TASK gives Zr2FeZn (space group P4/mmm, #123) an electronic density of states near the Fermi level (within about 0.2 eV) of 0.607 states/eV per atom, a Fermi velocity averaged over the Fermi surface of 3.532 10⁵ m/s, a spin polarization ratio near the Fermi energy of -18.77 % and a largest on-site spin moment of 2.318 μB. HSE06 predicts that ordered Cs0.2Rb0.8I0.8Cl0.2 (space group Immm, #71) has an E_form of -1.78 eV per atom. r2SCAN gives NiCuTe (space group P4/nmm, #129) an electronic density of states near the Fermi level (within about 0.2 eV) of 0.469 states/eV per atom, a ħω_p (directional average) of 4.466 eV, an in-plane Drude plasma frequency of 4.701 eV, a Drude ħω_p (c-axis component) of 3.954 eV, an orientation-averaged ρλ product of 12.96 10⁻¹⁶ Ω m² and a ρ0λ within the basal plane of 11.81 10⁻¹⁶ Ω m². HSE06 predicts that CaPdCu4 (space group F-43m, #216) has a Poisson's ratio (Hill) of 0.318, a longitudinal sound velocity vl (polycrystalline) of 4.434 km s⁻¹, a transverse wave speed cT in a polycrystalline solid of 2.290 km s⁻¹ and a θD from the mean sound velocity of 309.5 K. PBEsol predicts that HfIr7 (space group Fm-3m, #225) has an electronic density of states near the Fermi level (within about 0.2 eV) of 0.732 states/eV per atom, a Hill shear modulus of 204.0 GPa, a VRH-averaged elastic modulus E of 511.1 GPa, an elastic constant C11 of 550.8 GPa, an elastic constant C12 of 241.1 GPa and an elastic constant C44 of 245.4 GPa. LDA predicts that wurtzite MgTe (remark: doubtful: it includes the strain energy of another functional's geometry) has an E − EZB of 1.08 meV per atom. HSE06 predicts that PbTa2O6 (space group C2/m) has a calculated band gap of 4.36 eV. HSE06 predicts that InAlNSb (space group P222_1, #17) (remark: doubtful: it relaxed to a cell whose proportions differ from the given one's by over 8%) has a calculated band gap of 0.00 eV. MACE-MPA-0 (machine-learned potential) predicts that AlNb2Mo3 (space group Cmmm) has a lowest ω_opt(Γ) (< 0 if imaginary) of 84.37 cm-1. r2SCAN gives B2NP (space group P-4m2, #115) a CBM effective mass of 0.31 m_e. mBEEF predicts that V3GaO8 (space group Cm) (-1.2% uniaxial strain along [010]) has a largest on-site spin moment of 1.045 μB. HSE06 gives Pb2MgSe2Te (space group Immm, #71) a V/N of 28.1 A^3/atom. r2SCAN gives Y2RuSi2 (space group P4/mbm, #127) a ρ_calc of 5.814 g/cm^3, a nearest-neighbor distance averaged over all atoms of 2.635 Å, an a of 6.669 Å, a c lattice constant of 4.304 Å and an average of the 4 shortest interatomic distances from the Ru site of 2.614 Å. In the lab, unstrained Cu2ZnSnS4 (kesterite, I-4) shows a = 5.428, c = 10.864 Å (powder, stoichiometric, quenched from 750 C, neutron diffraction) and a density of 4.56 g/cm³. r2SCAN predicts that kesterite-type Cu2ZnSnS4 (+1.2% (001) biaxial strain) has an a of 5.479 Å, a c lattice constant of 10.66 Å, a ρ_calc of 4.560 g/cm^3, a nearest-neighbor distance averaged over all atoms of 2.330 Å, a shortest S–neighbor distance in the first coordination shell of 2.308 Å and a distance from sulfur to the furthest atom in its first coordination sphere of 2.444 Å. PBEsol gives Mg2GaBiO6 (space group R3, #146) (-4.5% (10-10) biaxial strain) a V/N of 10.4 A^3/atom. r2SCAN predicts that perovskite LaYO3 (+2.4% (001) biaxial strain, out-of-plane dimension fixed) has a nearest-neighbor distance averaged over all atoms of 2.305 Å, a shortest Y–neighbor distance in the first coordination shell of 2.266 Å and a distance from yttrium to the furthest atom in its first coordination sphere of 2.346 Å. optB88-vdW predicts that Cd2N2SeS5 (space group P1) (remark: doubtful: it includes the strain energy of another functional's geometry) has an energy relative to the composition-weighted average of CdNSe3 and CdNS3 in their R-3 forms of -1.252 meV per atom. PET-OMAD-S (machine-learned potential) predicts that Al5NP3As (space group Imm2) has a lowest ω_opt(Γ) (< 0 if imaginary) of 79.82 cm-1, an isotropic average of the lattice thermal conductivity tensor at room temperature of 18.28 W/(m K) and an isotropic average of the lattice thermal conductivity tensor at room temperature in the absence of isotopic disorder of 18.28 W/(m K). PBEsol gives Ti4GaC2P (space group P-6m2, #187) a V/N of 12.8 A^3/atom. MACE-MPA-0 (machine-learned potential) gives Al2ZrO5 (space group Cmcm, #63) (+1% (001) biaxial strain) an E_strain of 1.965 meV per atom and an average in-plane stress (σxx + σyy)/2 (tensile > 0) of 2.703 GPa. r2SCAN gives BaPtPb3 (space group I4mm, #107) (remark: doubtful) an electronic density of states near the Fermi level (within about 0.2 eV) of 0.353 states/eV per atom. In the lab, TiSi2 (Fddd) shows a volume of 14.14 Å³/atom (diffraction). PET-OMAD-S (machine-learned potential) gives C49-TiSi2 a V/N of 13.9 A^3/atom. r2SCAN gives InGa2AsSb2 (space group I-4m2, #119) (remark: without LO-TO splitting) a maximum zone-center phonon frequency (no LO-TO splitting) of 234 cm-1. PBEsol predicts that HfNbC2 (space group P4/mmm) has a bulk elastic modulus of 288 GPa.